{"formula": "SrSn₂Se₄", "sg": "#43", "xc": "rev-vdW-DF2", "remark": "it relaxed far from the starting structure", "volume [Å³/atom]": 29.9, "experimental value": "volume 28.99 Å³/atom (293 K, diffraction)"}
{"formula": "L21 Fe₂MnSi", "xc": "HSEsol", "volume [Å³/atom]": 12.2, "experimental value": "volume 10.92 Å³/atom (diffraction)"}
{"formula": "monoclinic Fe₄Al₁₃", "xc": "B3LYP", "volume [Å³/atom]": 14.7}
{"formula": "LuPd3", "sg": "Pm-3m", "xc": "DFT (PBE)", "volume [Å³/atom]": 17.1, "experimental value": "volume 16.35 Å³/atom (diffraction)"}
{"formula": "AgCd2GaS4", "sg": "Pmn21", "xc": "OFR2", "volume [Å³/atom]": 23.0, "experimental value": "volume 23.30 Å³/atom (293 K, diffraction)"}
{"formula": "NbN", "sg": "Fm-3m", "xc": "PBE+D3", "volume [Å³/atom]": 10.5, "experimental value": "volume 10.47 Å³/atom (diffraction)"}
{"formula": "AuCu3-type TmPt₃", "xc": "PET-OMat (a learned potential that was trained on PBE), at its own relaxed structure and not DFT's", "volume [Å³/atom]": 17.1, "experimental value": "volume 16.48 Å³/atom (diffraction)"}
{"formula": "K₂ZnSn₂Se₆", "sg": "#130", "xc": "rVV10", "volume [Å³/atom]": 30.5, "experimental value": "volume 29.55 Å³/atom (293 K, diffraction)"}
{"formula": "scheelite zirconium orthogermanate", "xc": "HSEsol", "volume [Å³/atom]": 10.2, "experimental value": "volume 10.41 Å³/atom (diffraction)"}
{"formula": "Yb", "sg": "Fm-3m", "xc": "B3LYP", "volume [Å³/atom]": 41.9, "experimental value": "Yb (P63/mmc): volume 41.63 Å³/atom (diffraction)"}
{"formula": "Laves phase RbBi₂", "xc": "r2SCAN meta-GGA", "volume [Å³/atom]": 37.2}
{"formula": "Ni3Si", "sg": "Pm-3m", "xc": "HSEsol", "volume [Å³/atom]": 10.1}
{"formula": "RbCaF₃ (rubidium calcium trifluoride)", "sg": "#221", "xc": "optB88-vdW", "volume [Å³/atom]": 17.7, "experimental value": "volume 17.56 Å³/atom (diffraction)"}
{"formula": "ScAu₂", "sg": "#139", "xc": "r²SCAN0", "volume [Å³/atom]": 18.1}
{"formula": "half-Heusler LaPdBi", "xc": "r²SCAN0", "volume [Å³/atom]": 27.4}
{"formula": "Zn₃As₂ (trizinc diarsenide)", "sg": "#137", "xc": "PET-OMat (a learned potential that was trained on PBE), at its own relaxed structure and not DFT's", "volume [Å³/atom]": 21.1, "experimental value": "volume 20.33 Å³/atom (diffraction)"}
{"formula": "PdCrO₂", "sg": "#166", "xc": "optB88-vdW", "volume [Å³/atom]": 11.2}
{"formula": "ZrB12", "sg": "Fm-3m", "xc": "vdW-DF2", "volume [Å³/atom]": 8.0, "experimental value": "volume 7.81 Å³/atom (140 K, diffraction)"}
{"formula": "cadmium germanium diphosphide chalcopyrite", "xc": "MS2", "volume [Å³/atom]": 22.2, "experimental value": "volume 22.15 Å³/atom (diffraction)"}
{"formula": "α-strontium metatantalate", "xc": "HSEsol", "volume [Å³/atom]": 12.9, "experimental value": "volume 13.12 Å³/atom (diffraction)"}
{"formula": "rock-salt zirconium(IV) carbide", "sg": "#225", "xc": "revPBE+D3", "volume [Å³/atom]": 12.6, "experimental value": "volume 12.98 Å³/atom (298 K, diffraction)"}
{"formula": "hexagonal FeGe", "sg": "P6/mmm", "xc": "r2SCAN meta-GGA", "volume [Å³/atom]": 14.7, "experimental value": "FeGe (P213): volume 12.89 Å³/atom (diffraction)"}
{"formula": "ScSI", "sg": "#59", "xc": "optB88-vdW", "volume [Å³/atom]": 29.6}
{"formula": "Ni3P", "sg": "I-4", "xc": "B3LYP", "volume [Å³/atom]": 11.1, "experimental value": "volume 10.98 Å³/atom (diffraction)"}
{"formula": "Mn5Si3-type Zr5Si3", "sg": "P63/mcm", "xc": "PBE0", "volume [Å³/atom]": 19.1, "experimental value": "volume 18.71 Å³/atom (diffraction)"}
{"formula": "antifluorite Mg2Ge", "sg": "Fm-3m", "xc": "PET-OMATPES (a learned potential that was trained on r²SCAN), at its own relaxed structure and not DFT's", "volume [Å³/atom]": 21.5}
{"formula": "Pb3Bi(PO4)3", "sg": "Cc", "xc": "DFT (PBE)", "volume [Å³/atom]": 15.6}
{"formula": "ferberite (ferrous tungstate)", "sg": "#13", "xc": "PBE0", "volume [Å³/atom]": 11.3, "experimental value": "volume 11.31 Å³/atom (diffraction)"}
{"formula": "half-Heusler ZrNiSn", "sg": "F-43m", "xc": "HSE06 hybrid DFT", "volume [Å³/atom]": 18.9, "experimental value": "volume 19.04 Å³/atom (diffraction)"}
{"formula": "orthorhombic Ba2SiO4", "sg": "Pnma", "xc": "HSE06 hybrid DFT", "volume [Å³/atom]": 16.0, "experimental value": "volume 15.84 Å³/atom (diffraction)"}
{"formula": "rock-salt lanthanum monophosphide", "sg": "#225", "xc": "LAK", "volume [Å³/atom]": 28.9, "experimental value": "volume 27.18 Å³/atom (diffraction)"}
{"formula": "Ni3S2", "sg": "R32", "xc": "DFT (PBEsol)", "volume [Å³/atom]": 12.8, "experimental value": "volume 13.50 Å³/atom (diffraction)"}